First-principles data

Formula & Space group & System & measured & Theory & Result \\
\hline
HfTiTaPd & P4mm & (110) surface, slab thickness = 9.1 Å & - & PBEsol & density of states within about 0.2 eV of the Fermi level 1.142 states/eV per atom \\
B-tantalum(V) oxide & - & - & Ta2O5 (Pmmm): volume 12.73 Å³/atom (diffraction) & r²SCAN & volume 12.0 Å³ per atom \\
PtPdAg$_{14}$ & Amm2 & neutral Pt antisite on the Ag site (site 5 of 7), 32 atoms per supercell & - & r²SCAN & mean outward shift of the defect site's first shell of neighbours -0.018 Å; largest shift of a host atom 0.054 Å \\
ReAgF$_6$ & R$\bar{3}$ & neutral native F interstitial, 32 atoms per supercell & - & HSE06 & density of states within about 0.4 eV of the Fermi level 0.057 states/eV per atom; spin polarisation near the Fermi level 98.61 %; net spin moment of the cell 7 μB; largest spin moment on one atom 1.140 μB \\